Crystal & Space group & Theory & Mean atomic volume [Å3/atom] & expt. \\
\hline
HBr & Fm-3m & DFT (LDA) & 13.3 & HBr (Cmc21): volume = 23.36 Å³/atom (diffraction) \\
NiPt2Cu3 & Pmmm & DFT-PBEsol & 12.5 & - \\